DFT results

Formula  Symmetry  System  Functional  Remark  Result  lab value
Hf2Au4Cd3  P-3m1  -  PET-MAD-S 1.6 (machine-learned potential)  without LO-TO splitting  top zone-centre optical mode 141 cm^-1  -
BaSrTa2O6  P4/mmm  -  GGA-PBEsol  -  volume per atom 13.3 Å3/atom  -
Mg2AgO6Br  R3  -  HSE03  -  theoretical band-gap energy 0.00 eV  -
Sr2PtO2F2  I4/mmm  -  SevenNet-l3i5 (machine-learned potential)  -  volume per atom 15.7 Å3/atom  -
Rb3SeO4F  I4/mcm  on the lattice of K3SeO4F  HSE06 hybrid DFT  -  average nearest-neighbor distance 2.131 Å; first-shell ⟨d⟩ at the Rb site 2.895 Å  -
PdTeSe  Pmn2_1  -  GGA-PBEsol  -  θ_D^el 176.0 K  PdTeSe (alloy, CdI2-type 1T, Se/Te disordered, P-3m1): Debye temperature 213 K (calorimetric, specific heat)
TiRh2Al5  P2/m  -  DFT-LDA  -  volume per atom 14.2 Å3/atom  -
CaMgS2  Pmmn  -  HSEsol  -  theoretical minimum direct band gap 2.881 eV  -
chromium monosilicide (CrSi)  P2_13  -4.5% uniaxial strain along [110], other dimensions held  DFT-LDA  -  theoretical band-gap energy 0.00 eV  unstrained CrSi (P213): band gap 0 eV (metallic, no gap)
MgCdHg2Se4  R3m  -  HSE06 hybrid DFT  -  theoretical band-gap energy 0.70 eV  -
Cu2CdGeTe4  Ama2  -  MACE-MPA-0 (machine-learned potential)  -  G_VRH 11.24 GPa; Hill Young's modulus E_H 30.70 GPa; maximum zone-centre vibrational frequency of the computational cell 180.6 cm^-1; total energy with respect to the I-42m-ordered phase 53.59 meV per atom; Poisson's ratio from the Hill-averaged bulk and shear moduli 0.366; polycrystalline P-wave velocity 3.062 km/s  -
BaCaAg4Ge2S8  P222  -  GGA-PBEsol  -  volume per atom 21.9 Å3/atom  -
Hf3SnC2 MAX phase  -  -  PET-MAD-S 1.6 (machine-learned potential)  -  softest optical mode frequency at q = 0 (negative if unstable) 41.95 cm^-1  -
Pb3STe2  Immm  +3% biaxial strain in the (010) plane  GGA-PBEsol  -  theoretical minimum direct band gap 0.381 eV  -
TaCo5  C2/m  -  r2SCAN meta-GGA  -  electronic density of states near the Fermi level (within about 0.2 eV) 0.807 states/eV per atom; spin polarization near the Fermi level -51.60 %; G_VRH 85.37 GPa; Hill Young's modulus E_H 225.1 GPa; largest single-site spin moment (m_max) 1.772 μB; Poisson's ratio from the Hill-averaged bulk and shear moduli 0.318  -
MnAu6Ag2  C2/m  +2.4% biaxial strain in the (100) plane  MGGAC  -  net magnetic moment μ 0.50 μ_B/atom  -
C6H4F8N2O6  P-1  -  HSE06+D3  -  volume per atom 10.8 Å3/atom  volume 11.69 Å³/atom (293 K, diffraction)
Co3CuAl4  P3m1  -  r2SCAN+rVV10  -  theoretical band-gap energy 0.00 eV  -
tungsten dioxide (WO2)  Pbcn  on the lattice of TiO2  r2SCAN meta-GGA  -  average nearest-neighbor distance 1.964 Å; avg. NN distance at the W site (6 neighbors) 1.994 Å  -
TlMgBiI6  P312  -  GGA-PBEsol  -  E_f -0.87 eV/atom  -
C6H4Br2O2S  Pc  -  PET-MAD-S 1.6+D3(BJ) (machine-learned potential)  -  volume per atom 13.7 Å3/atom  -
WTeO6  P6/mmm  -  WC  doubtful: it includes the strain energy of another functional's geometry  total energy with respect to the Cmmm-ordered phase 13.92 meV per atom  -
4H-zinc sulfide  -  -2% uniaxial strain along [1-100]  B3PW91  -  theoretical band-gap energy 3.55 eV  unstrained ZnS (4H, P63mc): band gap 3.85 eV
NbW2Mo4  C2/m  at 8 GPa  CHGNet 0.3.0 (machine-learned potential)  -  volume per atom 15.8 Å3/atom  -